DFT results

MgPb4Se5 in C2/m, (100) surface, 18.3 Å film / PBEsol / conduction band minimum below the vacuum level: 3.62 eV
Al2BNAs2 in Cm, No. 8 / LDA / DOS near EF (about ±0.4 eV): 0.067 states/eV per atom
CaAu8Al4 in C2/m, No. 12, Si_{Al} defect, 1 in every 8 substituted / MS1 / DOS near EF (about ±0.4 eV): 0.300 states/eV per atom
MgPd2Ga in P4/mmm, neutral Ga-on-Mg antisite, 32-atom cell / mBEEF / DOS near EF (about ±0.4 eV): 0.389 states/eV per atom
In2Sb4Te9 in Cm, sheet, 1 layer / MACE-MPA-0+D3(BJ) (machine-learned potential) / enthalpy of formation: -0.09 eV per atom
YbZn11 in I4_1/amd, No. 141 / OFR2 / DOS near EF (about ±0.4 eV): 0.189 states/eV per atom
Y3ScAg2 in P4/mmm, (101) surface, 13.6 Å film / HSE06 / WF: 3.41 eV
Rb3LuF6(010) slab in C2/m, No. 12, d_slab = 6.6 Å / HSE06 / E_vac − E_VBM: 8.25 eV
CsLaCdTe3 in Cmcm, Br substituting for Te (4-fold site), 1 in 18 / HSE06 / theoretical widest gap in the density of states around EF: 2.403 eV / theoretical electronic gap between occupied and empty levels: 0.000 eV
Ni2Ge3O8(100) slab in C2/m, No. 12, d_slab = 9.4 Å / HSE06 / maximum local spin moment: 1.741 Bohr magnetons
Sc2TiO5 in Cmcm / r²SCAN+D3(BJ) / mean atomic volume: 12.4 Å³ per atom
Mg2Sn3ZnO6 in Pm / HSE06+D3(BJ) / theoretical widest gap in the density of states around EF: 1.843 eV / theoretical electronic gap between occupied and empty levels: 1.843 eV
Nb8RhCo2Sb4 in I-42m, No. 121, neutral Rh_{Nb} defect, supercell size: 30 atoms, reference: pure elements / PBEsol / E_f: 0.14 eV
Sr5Ag3 in Fmmm, No. 69 / HSE06 / DOS near EF (about ±0.4 eV): 0.603 states/eV per atom
Zr2NiCu(010) slab in P2_1/m, No. 11, d_slab = 4.1 Å / BLYP (remark: doubtful: it includes the strain energy of another functional's geometry) / γ_surf: 1.47 J/m2
TlCl in Fm-3m / evGW0@r²SCAN / theoretical band-gap energy: 4.15 eV [lab value: TlCl (Pm-3m): band gap = 3.2 eV (single crystal, luminescence excitation spectra)]
GaAlNP(11-20) slab in P3m1, No. 156, d_slab = 5.2 Å / PET-OMat-S (machine-learned potential) / γ_surf: 0.62 J/m2
PbO in P6_3mc, No. 186, Sb_{Pb} defect (site 2 of 2), 1 in every 16 substituted / r²SCAN+rVV10 / a-axis lattice constant: 3.967 Å / lattice parameter c: 12.12 Å / mean distance between the dopant and its 4 nearest neighbours: 2.072 Å / volume change per atom: -1.353 %
KRhTe2 in R3m, No. 160 / r2SCAN / mean atomic volume: 28.3 Å³ per atom
HfTi6SiC4 in P-6m2, No. 187, Zr_{Ti} defect (site 2 of 3), 1 in every 24 substituted / SCAN+rVV10 (remark: doubtful: it includes the strain energy of another functional's geometry) / energy of substitution: 0.26 eV
Ag2Cr2TiSe6 in P-31m, No. 162 / r2SCAN / a-axis lattice constant: 6.367 Å / lattice parameter c: 6.619 Å / calculated density: 6.013 g/cm³ / average nearest-neighbor distance: 2.610 Å / shortest interatomic distance: 2.558 Å
Heusler TiCo2Al, substitutional vanadium on the cobalt site, 1 in every 16 substituted / MACE-MPA-0 (machine-learned potential) / energy of substitution: 1.51 eV
SrAu2Ga2Sn(11-20) slab in P-3m1, No. 164, d_slab = 4.5 Å / r2SCAN / WF: 3.94 eV
Cs2NaFeCl6 double perovskite(110) slab in Fm-3m, No. 225, d_slab = 14.5 Å / SevenNet-0 (machine-learned potential) / γ_surf: 0.18 J/m2